PET-MAD corrected by r2SCAN, by classical dynamics predicts that Lu5Ga3 [P6_3/mcm] (temperature: 1200) has an average linear CTE (300–1200 K, MD with a DFT-corrected MLIP) of 13.1 10⁻⁶/K.
r2SCAN gives the H_i defect in LiCo2Ge [Fm-3m] a binding energy Eb of one inserted H atom of -0.52 eV, an effective volume of one added hydrogen atom of 3.3 Å^3 and a change in total magnetic moment of the cell on adding one H atom of 0.02 μB.
r2SCAN predicts that the Ti4N3(201) surface [Cmmm] has an electron work function of 3.00 eV.
HSE06 predicts that WO3 [P21/c] has a theoretical lowest direct bandgap of 3.06 eV and a theoretical electronic band gap Eg with SOC included of 3.05 eV. In experiments on WO3 (monoclinic, P21/c), the band gap is 2.8 eV. In experiments on WO3 (phase not stated), the band gap is 2.7 eV (indirect, approximate).
r2SCAN gives Mn4FeGa [Cmmm] (elements: metals) a formation energy E_f of the most favorable swap defect between two different elements of 0.12 eV.
r2SCAN predicts that the BiCu8In7Se8S8(100) surface [C2] has a γ_surf of 0.43 J m⁻².
r2SCAN+U+rVV10 predicts that cubic perovskite SrTiO3 has an average volume per atom of 11.9 Å³ per atom. In the lab, SrTiO3 (Pm-3m) shows a volume of 11.91 Å³/atom (diffraction).
r2SCAN predicts that AgGa5Se4S4 [P-42m] has a formation energy from the elements of -0.69 eV/atom.